DFT results

PBE run on orthorhombic stannous fluoride [No. 19], neutral interstitial Cu atom (Cu_i), 24-atom supercell, Sn-rich conditions (remark: doubtful: it includes the strain energy of another functional's geometry) finished: ΔEf = 3.02 eV
PBEsol run on monoclinic ordered Ga0.5Al0.5P0.375As0.625 [No. 6], Cd-for-Ga substitution (CdGa) (site 4 of 4), 1 out of 8 finished: computed maximum gap around the Fermi energy = 0.970 eV, computed E_gap (HOMO-LUMO) = 0.000 eV
r2SCAN run on triclinic Fe4NiPd3Pt4 [No. 1] finished: magnetization M = 1.34 μB/atom
rev-vdW-DF2 run on trigonal ordered PtS0.6Se1.4 [No. 156], As-for-Se substitution (AsSe) (site 6 of 7), 1 out of 21 finished: a-axis length = 3.726 Å, c-axis length = 24.62 Å, average distance from the dopant site to its 3 nearest neighbors = 2.499 Å, relative change in mean atomic volume = -0.744 %
PET-MAD-S 1.6 (machine-learned potential) run on trigonal PtS3SeTa [No. 156], Cl-for-S substitution (ClS) (site 2 of 3), 1 out of 12 (remark: doubtful: it includes the strain energy of another functional's geometry) finished: substitution energy E_sub = 0.50 eV
PBEsol run on CuAgI2 [P-4m2] finished: ρ = 5.952 g/cm³, average nearest-neighbor distance ⟨dNN⟩ = 2.636 Å, mean interatomic distance between copper and its 4 nearest neighbouring atoms = 2.588 Å, mean interatomic distance between silver and its 4 nearest neighbouring atoms = 2.781 Å
PBEsol run on monoclinic ordered Sc0.5In0.25Ga0.25N [No. 11] finished: formation energy per atom = -0.97 eV/atom
PBE run on triclinic CaGe2O5, neutral O-site vacancy (VO) (site 2 of 5), 32-atom cell, μi = μi(pure element) finished: ΔEf = 3.39 eV
LDA run on orthorhombic Na4O8SSe [No. 22], F-for-O substitution (FO) (4-fold site), 1 out of 16 (remark: doubtful: it includes the strain energy of another functional's geometry) finished: substitution energy E_sub = -0.91 eV
PBEsol run on FeB-type PtY [No. 62], (001) face, 11.0 Å thin film (remark: doubtful: the k-mesh, or the interpolation on it, may be too coarse) finished: density of electronic states g(E) within roughly 0.2 eV on either side of the Fermi level = 0.523 states/eV per atom
HSE06 run on In2Ga2P3As [R3m], (11-20) surface, 8.2 Å film finished: electron affinity = 3.61 eV
PBE0@PBE run on rhombohedral Ga2LaO6Y [No. 155] finished: computed VBM–CBM gap = 5.82 eV
PBE+D3(BJ) run on pilsenite (Bi4Te3) [No. 166], P-for-Te substitution (PTe) (6-fold site), 8.33% P substitution (remark: doubtful) finished: c-axis length = 41.43 Å
AM05 run on tantalum carbide, (11-20)-cut slab, t ≈ 8 Å, outermost Ta atoms replaced with V finished: E_vac − EF = 3.58 eV
LDA run on rosiaite (lead metaantimonate) finished: volume per atom = 14.3 Å^3/atom; vs measured: volume = 14.49 Å³/atom (diffraction)
PBE run on TaVC [P3m1] finished: a-axis length = 3.023 Å, c-axis length = 4.740 Å
r²SCAN+D3(BJ) run on trigonal bismuth telluroiodide [No. 156] finished: formation energy per atom = -0.53 eV/atom; vs measured: formation enthalpy = -82.58 kJ/mol (298 K, EMF data of Aliev and Babanly 2008)
PBEsol run on L10 NiPd finished: ρ = 10.86 g/cm³, average nearest-neighbor distance ⟨dNN⟩ = 2.590 Å, mean interatomic distance between nickel and its 12 nearest neighbouring atoms = 2.615 Å, mean interatomic distance between palladium and its 12 nearest neighbouring atoms = 2.615 Å
HSE06@PBE run on MgGeN2 [R-3m], (11-20) surface, 8.9 Å film finished: electron affinity = 3.48 eV
PBEsol run on hexagonal Al2N3Sc [No. 186], neutral N-site vacancy (VN) (next to 1 Al and 3 Sc), 48-atom cell, μi = μi(pure element) finished: ΔEf = 4.25 eV
MS2 run on hcp Ru [P63/mmc], (0001) surface, 4.2 Å film finished: E_vac − EF = 5.11 eV; vs measured: work function = 5.4 eV ((0001) face)
PBEsol run on trigonal ordered In0.5Ga0.25Al0.25P [No. 156], (11-20) face, 10.1 Å thin film finished: electron affinity = 3.86 eV
r²SCAN+rVV10 run on monoclinic Si4TiV [No. 13], (001) face, 8.1 Å thin film (remark: doubtful: it includes the strain energy of another functional's geometry) finished: surface energy σ = 2.67 J/m²
PBE+D3(BJ) run on monoclinic Mo2NbS6 [No. 8], free-standing 2D crystal, 1-layer slab finished: E_vac − EF = 5.97 eV
PBE run on cubic SnTi3 [No. 221], neutral Sn-site vacancy (VSn), 32-atom supercell, Sn-rich conditions (remark: doubtful: it includes the strain energy of another functional's geometry) finished: ΔEf = 2.84 eV
MACE-MPA-0 (machine-learned potential) run on MgO [F-43m], (110) surface, 11.4 Å film finished: surface energy σ = 1.38 J/m²; vs measured: MgO (Fm-3m): mean surface energy = 1.04 J/m² (powder, smoke particles, heat of solution)
rev-vdW-DF2 run on monoclinic Al4Ni3 [No. 12], (110) face, 10.8 Å thin film (remark: doubtful: it includes the strain energy of another functional's geometry) finished: surface energy σ = 1.73 J/m²
PET-OMat-S (machine-learned potential) run on orthorhombic CHfZr [No. 31], Mo-for-Hf substitution (MoHf), 1 out of 8 finished: substitution energy E_sub = 0.63 eV
HSE06@PBE run on monoclinic SSeSn [No. 11], free-standing 2D crystal, 1-layer slab finished: computed VBM–CBM gap = 1.69 eV; vs measured: SSeSn (alloy, P-3m1): band gap = 1.59 eV (nanostructure, diffuse reflectance)
PBE run on tetragonal IPd8Sb [No. 81] finished: volume per atom = 17.7 Å^3/atom
PET-OMat-S (machine-learned potential) run on Ni2CdO4 [I41/a] finished: bulk elastic modulus = 128 GPa
PBEsol run on tetragonal CN2Nb4 [No. 119], (100) face, 10.9 Å thin film finished: average nearest-neighbor distance ⟨dNN⟩ = 2.119 Å, film thickness (nucleus to nucleus) = 9.109 Å, shortest nearest-neighbor distance = 2.040 Å